According to hybrid DFT (HSE06), Li2GeTe3 (Cm) (Cm site ordering) (remark: doubtful: it includes the strain energy of another functional's geometry) has an energy of formation of -0.49 eV per atom. According to rev-vdW-DF2, ordered Ga0.875Al0.125Te0.375Se0.625 (P3m1) has an energy of formation of -0.47 eV per atom. According to PET-OMat-S (machine-learned potential), CsCl3 (R-3m) has an energy of formation of -1.26 eV per atom. According to MACE-MPA-0 (machine-learned potential), Ir8CuAg (P4/m) has an energy of formation of 0.20 eV per atom. According to DFT (r2SCAN), LiLuRhSb (F-43m) has an energy of formation of -0.91 eV per atom. In experiments on U3Si (I4/mcm), the formation enthalpy is -100 kJ/mol (fluorine bomb calorimetry). At the PBEsol+SOC level, tetragonal triuranium silicide shows an energy of formation of -0.25 eV per atom. Experiment gives Cr2N (P-31m) a formation enthalpy of -114.22 kJ/mol (298 K). At the hybrid DFT (HSE06) level, hexagonal chromium heminitride shows an energy of formation of 0.41 eV per atom. According to RPA@PBEsol, FeMn5 (P4/mmm) (remark: doubtful: it includes the strain energy of another functional's geometry) has an energy of formation of 0.15 eV per atom. According to PET-OMat-S (machine-learned potential), ZrScTi2Ni8Al4 (I4/mmm) has an energy of formation of -0.62 eV per atom. According to DFT (r2SCAN), MgCo2O3 (C2/m) has an energy of formation of -1.72 eV per atom. At the WC level, RbLiCrO4 (P31c) (remark: doubtful: it includes the strain energy of another functional's geometry) shows an energy of formation of -2.07 eV per atom. At the SCAN level, CsPbBr3 (R-3c) (remark: doubtful: it includes the strain energy of another functional's geometry) shows an energy of formation of -1.55 eV per atom. At the DFT (PBEsol) level, CdIn2SnAs3P (P1) shows an energy of formation of -0.13 eV per atom. According to optB86b-vdW, MnFe5Ga4 (P4/mmm) (remark: doubtful: it includes the strain energy of another functional's geometry) has an energy of formation of -0.08 eV per atom. According to SCAN, Pd2Au2Al (I4/mmm) (remark: doubtful: it includes the strain energy of another functional's geometry) has an energy of formation of -0.58 eV per atom. According to SevenNet-0 (machine-learned potential), Ta4IrCd3 (Pmmm) (remark: doubtful: it relaxed to a cell whose proportions differ from the given one's by over 8%) has an energy of formation of 0.10 eV per atom. According to RPA@PBEsol, TaMn2B4 (Immm) (remark: doubtful: it includes the strain energy of another functional's geometry) has an energy of formation of -0.57 eV per atom. At the DFT (r2SCAN) level, VIn3O6 (R3) (FM spin arrangement) (remark: doubtful: it includes the strain energy of another functional's geometry) shows an energy of formation of -2.02 eV per atom. According to vdW-DF-cx, ordered GaTe0.5Se0.5 (Ima2) (remark: doubtful: it includes the strain energy of another functional's geometry) has an energy of formation of -0.37 eV per atom. According to DFT (r2SCAN), Sc2YAlN4 (Cm) has an energy of formation of -1.82 eV per atom. At the hybrid DFT (HSE06) level, ordered Zn0.5Cd0.5S0.75Se0.25 (P4/mmm) (remark: doubtful: it includes the strain energy of another functional's geometry) shows an energy of formation of -0.55 eV per atom. At the PET-OMat-S (machine-learned potential) level, Sc6IrCo (I4/mmm) shows an energy of formation of -0.32 eV per atom. At the mBEEF level, BaFeSO6 (P312) shows an energy of formation of -1.81 eV per atom. At the hybrid DFT (HSE06) level, CrRu2ZnN (P4/mmm) (remark: doubtful: it includes the strain energy of another functional's geometry) shows an energy of formation of -0.13 eV per atom. According to rVV10, HfWSeTe3 (Pm) has an energy of formation of -0.35 eV per atom. At the hybrid DFT (HSE06) level, B2AsSb (R3m) shows an energy of formation of 0.16 eV per atom. According to DFT (r2SCAN), ordered Mg0.5Zn0.5Rh2Ga (I-4m2) has an energy of formation of -0.70 eV per atom. According to DFT (r2SCAN), BaHfPb2O6 (P4mm) has an energy of formation of -2.37 eV per atom. At the DFT (r2SCAN) level, MgLa3Ru (Pm-3m) shows an energy of formation of -0.21 eV per atom. At the rev-vdW-DF2 level, CuSc2AlO5 (P3m1) shows an energy of formation of -2.74 eV per atom. At the RPA@r2SCAN level, ScInSe2 (R3m) shows an energy of formation of -1.35 eV per atom. At the SCAN+rVV10 level, Al8Sn (I4/mmm) shows an energy of formation of 0.06 eV per atom.